At the DFT-LDA level, the InAl4P2As3(010) surface [Cm] (4.0 Å thick film) (remark: doubtful: it includes the strain energy of another functional's geometry) shows a surface energy of 0.75 J/m².
At the r2SCAN+rVV10 level, a Se_N center in K2NiPbN6O12 [Fm-3] (sublattice concentration 1/12) shows a net spin moment of the cell of 3 μB and a largest spin moment on one atom of 1.510 μB.
At the HSE level, a Sb_S center in AgCNS [C2/c] (sublattice concentration 1/8) shows a computed widest gap near the Fermi level of 2.085 eV, a computed gap between filled and empty levels of 0.815 eV, a net spin moment of the cell of 1 μB and a largest spin moment on one atom of 0.391 μB. As measured, AgCNS (C2/c) has a band gap of 3.4 eV (powder, nanostructure, diffuse reflectance).
According to WC, Fe3Pt4Cu [P4/mmm] has a density of states within about 0.4 eV of the Fermi level of 0.748 states/eV per atom, a spin polarisation near the Fermi level of -23.23 % and a largest spin moment on one atom of 2.922 μB.
According to rev-vdW-DF2, a film with its surfaces parallel to the (100) planes of Ba3Al2Sn2 (thickness of about 11 Å, with substitution of the outermost Al by In) has a density of states within about 0.2 eV of the Fermi level of 1.035 states/eV per atom.
According to GGA-PBEsol, Sr2GdO4 [Pbam] has a bulk modulus of 99 GPa.
At the DFT-LDA level, the (100) surface of Ca4BiTe2I [I4/mmm] (6.3 Å film) shows an electron affinity of 3.21 eV.
At the SCAN level, a neutral O_i center in sodium aurate [P2_1/m] (32-atom cell, μi = μi(pure element)) (remark: doubtful: it includes the strain energy of another functional's geometry) shows a formation energy of 0.86 eV.
According to GGA-PBEsol, Zr4N3O [Cmmm] has a formation energy of -2.11 eV per atom.
According to GGA-PBEsol, Si substituting for Mg in NiAs-type MgTe [P63/mmc] (4.17% Si) has a computed widest gap near the Fermi level of 0.907 eV and a computed gap between filled and empty levels of 0.907 eV. As measured, undoped MgTe (zincblende, F-43m) has a band gap of 3.4 eV (direct, low temperature).
According to rev-vdW-DF2, Cd substituting for Ca in CaMgY2Au4 [R-3m] (1 in 4) has a density of states within about 0.4 eV of the Fermi level of 0.555 states/eV per atom.
According to HSE, the ScTi2PtN(100) surface [I4/mcm] (11.4 Å thick film) has a computed band gap of 0.00 eV.
At the mBEEF level, the (110) surface of Zr2Pt3Si4 [Cmce] (10.1 Å film) shows a work function of 4.71 eV.
At the PET-OMat-S (machine-learned potential) level, a S_As center (site 2 of 2) in In4P2AsSb [Cm] (sublattice concentration 1/4) shows a substitution energy of -0.38 eV.
At the GGA-PBEsol level, the Heusler alloy TiRu2Ge(110) surface (4.3 Å thick film) shows a surface energy of 2.37 J/m².
According to GGA-PBEsol, the LaCo2(11-20) surface [P6/mmm] (7.8 Å thick film) has a net magnetic moment of 0.64 μB per atom.
At the r²SCAN level, Nb3TaVN5 [Cm] shows a volume of 10.4 Å³ per atom.
At the HSE level, the Ti2WCu4Al(100) surface [P2_1/m] (11.6 Å thick film) shows a density of states within about 0.2 eV of the Fermi level of 0.508 states/eV per atom.
At the GGA-PBEsol level, a Pt_Ge center in hexagonal Mn3Ge [P6_3/mmc] (sublattice concentration 1/6) shows a substitution energy of -0.08 eV.
At the SevenNet-0 (machine-learned potential) level, Ba2Pt2Al [R-3m] (remark: without LO-TO splitting) shows a highest zone-center phonon frequency of 276 cm⁻¹.
According to r2SCAN+D3(BJ)-ATM+SOC, N substituting for S (site 1 of 2) in 4Hb-TaS2 [P63/mmc] (1 in 24) has a substitution energy of 0.66 eV.
According to rev-vdW-DF2, the TaNbMoP3(010) surface [Amm2] (9.8 Å thick film) (remark: doubtful: the cells may differ in a second way, such as a distortion that only some of them made, so their differences needn't come from the stated change) has a density of states within about 0.2 eV of the Fermi level of 0.581 states/eV per atom.
According to r2SCAN+SOC, a Ca_Sr center in Sr3Rh2Zn [R-3c] (sublattice concentration 1/12) has a density of states within about 0.4 eV of the Fermi level of 0.435 states/eV per atom.
According to r²SCAN, MgCuSnS4 [Imma] has a lattice constant a of 7.242 Å, a lattice constant b of 7.450 Å and a lattice constant c of 10.30 Å.